Calculated properties

Q: What does GGA-PBE give for the (110) surface of B2 NiAl [Pm-3m] (10.2 Å film)?
A: The work function is 4.77 eV.
When it is measured, the work function is 4.81 eV (CsCl structure (B2), (110) face, photoemission low-energy cutoff).